The (111) surface of AuCu3-type YbTl3 (d_slab = 10.9 Å) was studied in PBEsol, where its WF equals 3.68 eV.

The (110) surface of NbCoGe (F-43m) (18.0 Å film) was studied in HISS, where its E_vac − E_VBM equals 4.49 eV.

Within HSE06, the (11-20) surface of Sc4GaC2Bi (P-6m2) (d_slab = 8.4 Å) is found to have a WF of 2.74 eV.

Within r2SCAN+D3(BJ), Ta2ZnBr6 (C2/m) is found to have an E_form of -0.95 eV/atom.

KCuO2 (Cmcm) was studied in HSE06, where its atomic volume equals 17.6 Å^3/atom. Experimentally, it has a volume of 17.33 Å³/atom (diffraction).

Within PBEsol, a film, in (100) orientation, of LaAg2Zn2 (about 8 Å thick, orientation given in the ordered crystal's axes, with gold in place of the outermost silver) is found to have a nearest-neighbor distance averaged over all atoms of 2.665 angstrom, a thickness between the outermost atoms of 6.644 angstrom and a separation between a replacement atom and the closest atom in the rest of the thin film of 2.574 angstrom.

Na_Ca (11-fold site) in Ca2Pd3Sn2 (R3m) (x_Na = 12.5%) was studied in HSE06, where its mean density of states in a window of roughly ±0.4 eV centred on EF equals 0.419 states/eV per atom.

The (110) surface of Rb2MgCdF6 (Fm-3m) (d_slab = 11.9 Å) was studied in BLYP+D3(BJ), where its E_vac − E_VBM equals 6.52 eV.